DFT results

NbHgI<sub>4</sub> (No. 12); PET-OMAD-S (machine-learned potential) (remark: doubtful: it includes the strain energy of another functional's geometry); enthalpy of formation -0.5 eV per atom
GaO (gallium monoxide) (No. 44), +1% uniaxial strain along [010], other dimensions held; hybrid DFT (HSE06); calculated bandgap energy 2.8 eV
Zr3Se4Te2 (P3m1); r2SCAN+rVV10 (remark: doubtful: it includes the strain energy of another functional's geometry); enthalpy of formation -1.4 eV per atom
cubic perovskite CsYbCl<sub>3</sub> (No. 221); BLYP+D3(BJ); calculated bandgap energy 0.8 eV
Ba<sub>2</sub>NF (No. 166), +0.8% biaxial strain in the (0001) plane; DFT (r2SCAN) (remark: doubtful); ε(0) 165
Mg<sub>2</sub>IrAl<sub>3</sub> (No. 194); PET-OMat-S (machine-learned potential); lowest ω<sub>opt</sub>(Γ) (< 0 if imaginary) 58.21 1/cm
Ta8CuRuRh2 (I4/mmm), on the lattice of Zr8CuRuRh2; SOGGA11; density of electronic states g(E) within roughly 0.4 eV on either side of the Fermi level 1.159 states/eV per atom
ordered ZnSn<sub>0.5</sub>Si<sub>0.5</sub>P<sub>2</sub> (No. 82); DFT (r2SCAN); cell volume per atom 21 Å³/atom
ScZrRuIr (No. 216); revTPSS (remark: doubtful); mean magnitude of the group velocity on the Fermi surface 3.607 10⁵ m/s
LiCaP (P63/mmc); DFT (r2SCAN); cell volume per atom 19 Å³/atom
Sn5Ge3Si2 (Cm); PET-MAD-S 1.6 (machine-learned potential); Θ<sub>D</sub> (elastic) 253.9 K
NiCuAl (No. 63), +2.4% biaxial strain in the (010) plane, other dimensions held; PET-OMat-S (machine-learned potential); lowest ω<sub>opt</sub>(Γ) (< 0 if imaginary) 48.29 1/cm
ScZr<sub>3</sub>N (No. 221); MACE-MPA-0 (machine-learned potential) (remark: without LO-TO splitting); highest-frequency Γ mode without LO–TO splitting 438 1/cm
Ag<sub>2</sub>CuVTe<sub>4</sub> (No. 111); DFT (LDA); harmonic mean of the directional hole effective masses 0.444 m0
In<sub>3</sub>AlN<sub>3</sub>P (No. 156); DFT (r2SCAN); density of electronic states g(E) within roughly 0.2 eV on either side of the Fermi level 0.086 states/eV per atom
Rb2SeBr4 (I4/mmm); hybrid DFT (HSE06); calculated direct gap E<sub>g</sub>,dir 3.041 eV
ilmenite-type zinc metatitanate (No. 148); r2SCAN+D3(BJ)-ATM; lowest ω<sub>opt</sub>(Γ) (< 0 if imaginary) 140.8 1/cm; ⟨ε<sub>∞</sub>⟩ 5.322; zero-frequency electronic refractive index (directional average) 2.307; extraordinary minus ordinary refractive index -0.226
Cd5Hg2S6Se (Imm2), +1% uniaxial strain along [100]; vdW-DF-C09; calculated direct gap E<sub>g</sub>,dir 0.400 eV
GaAl<sub>2</sub>N<sub>3</sub> (No. 44); DFT (r2SCAN); cell volume per atom 11 Å³/atom
MgLa<sub>2</sub>TiO<sub>6</sub> (No. 148); MACE-MPA-0+D3(BJ) (machine-learned potential); cell volume per atom 12 Å³/atom; vs experiment: MgLa2TiO6 (P21/c): volume 12.10 Å³/atom (diffraction)
PbMg<sub>4</sub>Se<sub>5</sub> (No. 44); DFT-PBEsol; lowest ω<sub>opt</sub>(Γ) (< 0 if imaginary) 25.48 1/cm; ⟨ε<sub>∞</sub>⟩ 5.607; zero-frequency electronic refractive index (directional average) 2.368
Al<sub>2</sub>NP (No. 156); HSEsol; calculated direct gap E<sub>g</sub>,dir 0.264 eV
Ta<sub>8</sub>Ge<sub>3</sub>C (No. 89); OFR2 (remark: doubtful: it includes the strain energy of another functional's geometry); enthalpy of formation -0.2 eV per atom
CoCN2 (P63/mmc), -3% biaxial strain in the (0001) plane; DFT (LDA); density of electronic states g(E) within roughly 0.2 eV on either side of the Fermi level 0.341 states/eV per atom; ΔE vs. the undeformed cell 12.20 meV/atom; average in-plane stress (tensile positive) -8.048 GPa
LiAgGa<sub>2</sub>Se<sub>3</sub>Te (No. 1); DFT (r2SCAN); harmonic mean of the directional hole effective masses 0.410 m0
Li<sub>2</sub>HgSiSe<sub>4</sub> (No. 82); DFT-PBEsol; electron effective mass m* 0.25 m0
TeO<sub>3</sub> (tellurium trioxide) (No. 167), at 6 GPa; TASK; calculated bandgap energy 2.7 eV; vs experiment: TeO3 (VF3-type rhombohedral (phase I, beta-TeO3), R-3c) at ambient pressure: band gap 3.25 eV (powder)
Sr<sub>2</sub>GaNbO<sub>6</sub> (No. 87); HSE06+BSE; electron–hole binding energy of the lowest direct excitonic state 1.050 eV; refractive index n at 589 nm with electron-hole interaction 2.134
Zr<sub>2</sub>CdC (No. 194), on the lattice of Zr2InC; DFT (r2SCAN); mean nearest-neighbour distance 2.523 Å; avg. NN distance at the Cd site (12 neighbors) 3.271 Å
ordered Sn<sub>0.5</sub>Ge<sub>0.5</sub>O (No. 99), -4.5% biaxial strain in the (001) plane; DFT (LDA); lowest ω<sub>opt</sub>(Γ) (< 0 if imaginary) 134.3 1/cm
TaAu<sub>3</sub> (No. 139); DFT (r2SCAN); enthalpy of formation 0.0 eV per atom
LaScSe2 (R3m); DFT (r2SCAN); density 5.806 g/cm3; mean nearest-neighbour distance 2.810 Å; unit-cell edge length a 3.984 Å; lattice parameter c 21.34 Å; avg. NN distance at the La site (6 neighbors) 3.072 Å